DFT results

We ran HSE06+D3(BJ) on trigonal PSi (space group P-3m1) (+0.5% biaxial strain parallel to (0001)) and found that its calculated direct band gap is 2.572 eV. When unstrained PSi (Cmc21) is measured, the band gap is 1.71 eV.
We ran BLYP+D3(BJ) on CClF3 (space group Cmc21) (at 6 GPa) and found that its lowest zone-center optical phonon frequency (negative if imaginary) is 54.24 1/cm.
We ran r2SCAN on orthorhombic GeMn2Se4 (space group Cmmm) (at the lattice parameters of Mn2SnSe4) and found that its mean NN distance is 2.632 Å and its mean bond length between the Ge site and its 6 nearest neighbours is 2.610 Å.
We ran HISS on tetragonal AlMoZn2 (space group P4/mmm) (shear strain of +3% between the [100] and [001] directions) and found that its lowest zone-center optical phonon frequency (negative if imaginary) is 174.5 1/cm.
We ran r2SCAN+D3(BJ)-ATM on B-V2O5 (space group C2/c) (+4.5% biaxial strain in the (010) plane) and found that its mean atomic volume is 11 A^3/atom. In the lab, unstrained V2O5 (Pmmn) shows a volume of 12.91 Å³/atom (diffraction).
We ran PET-OMAD-S (machine-learned potential) on Cu2ZnIn2Se3S2 (space group Cm) and found that its bulk elastic modulus is 65 GPa.
When orthorhombic GaNb (space group Cmcm) (-0.5% biaxial strain parallel to (010)) is calculated with LDA, the average vF is 4.609 10⁵ m/s, the energy relative to the unstrained structure is 1.060 meV/atom and the half-trace of the in-plane stress tensor (compression negative) is -1.792 GPa.
When monoclinic AsS2Sb2 (space group C2/m) is calculated with MS0, the calculated bandgap is 0.3 eV.
We ran PBEsol on tetragonal AlIn6N7 (space group I-4m2) and found that its lowest zone-center optical phonon frequency (negative if imaginary) is 62.62 1/cm, its isotropic average of the lattice thermal conductivity tensor at 300 K is 58.09 W/m-K, its in-plane (⊥ c) lattice thermal conductivity at 300 K is 69.29 W/m-K and its mean phonon thermal conductivity κph at 300 K, excluding phonon-isotope scattering is 58.51 W/m-K.
When Hf2SnN (space group R3m) is calculated with PBEsol, the second-order elastic constant C13 is 112.1 GPa, the second-order elastic constant C33 is 277.0 GPa, the second-order elastic constant C44 is 93.06 GPa, the free-carrier plasma energy averaged over all directions is 5.305 eV, the unscreened plasma energy in the basal plane is 6.039 eV and the Drude plasma energy ħω_p along the c axis is 3.390 eV.
We ran LDA on RbErTe2 (space group R-3m) (on the lattice of KErTe2) (remark: doubtful) and found that its density of states within about 0.2 eV of the Fermi energy is 4.363 states/eV per atom.
We ran r2SCAN on triclinic GaKS3SeSn (space group P1) (remark: without LO-TO splitting) and found that its highest optical phonon frequency at Γ is 365 1/cm.
When monoclinic CaO7Ti2Zr (space group C2) is calculated with r2SCAN, the ε(0) is 19.
When hexagonal HfInPd (space group P63/mmc) is calculated with MACE-MPA-0 (machine-learned potential), the bulk elastic modulus is 130 GPa.
When rhombohedral PdPt2Sb2 (space group R-3m) (+1% uniaxial strain parallel to [1-100]) is calculated with r2SCAN-L, the calculated bandgap is 0.0 eV.
When trigonal S5TeV2Zr (space group P3m1) (at the lattice parameters of V2MoS5Te) is calculated with r2SCAN+rVV10, the net spin moment is 0.2 μ_B/atom.
We ran PBEsol on tetragonal CdPb4Te5 (space group I4/mmm) and found that its Hill-averaged shear modulus GH is 25.17 GPa, its Hill-averaged Young's modulus is 63.70 GPa, its second-order elastic constant C11 is 76.87 GPa, its second-order elastic constant C12 is 47.04 GPa and its second-order elastic constant C13 is 9.52 GPa.
We ran PBEsol on rhombohedral ordered Mg0.5Hg0.5Se0.75Te0.25 (space group R3m) and found that its formation energy per atom is -0.6 eV atom⁻¹.
When chalcopyrite-type GeP2Zn (-1% biaxial strain parallel to (001)) is calculated with r2SCAN, the out-of-plane strain ε⊥ for the (001) orientation is 0.874 %.
We ran HSE06 on SrO2 (space group Immm) (at 2.5 GPa) and found that its calculated bandgap is 4.3 eV.
When Tl2SnPbBr6 (space group R3) is calculated with PBEsol, the second-order elastic constant C13 is 18.85 GPa, the second-order elastic constant C33 is 20.68 GPa, the second-order elastic constant C44 is 7.50 GPa, the Poisson's ratio (Voigt–Reuss–Hill average) is 0.405, the aggregate compressional wave velocity VP is 2.203 km s⁻¹ and the polycrystalline transverse sound velocity is 0.881 km s⁻¹.
When hexagonal BaPtZn (space group P63/mmc) (+1% uniaxial strain parallel to [11-20]) is calculated with r2SCAN+D3(BJ), the mean atomic volume is 26 A^3/atom.
When tetragonal Co2Cu5Ni (space group I4/mmm) is calculated with r2SCAN, the theoretical density is 9.004 g/cm³, the mean NN distance is 2.524 Å, the lattice constant a is 5.060 Å, the lattice constant c is 7.122 Å, the average distance between Ni and its 12 nearest neighbours is 2.526 Å and the average distance between Cu and its 12 nearest neighbours is 2.526 Å.
We ran rev-vdW-DF2 on orthorhombic AgAuIn2 (space group Amm2) (remark: doubtful) and found that its average vF is 11.10 10⁵ m/s.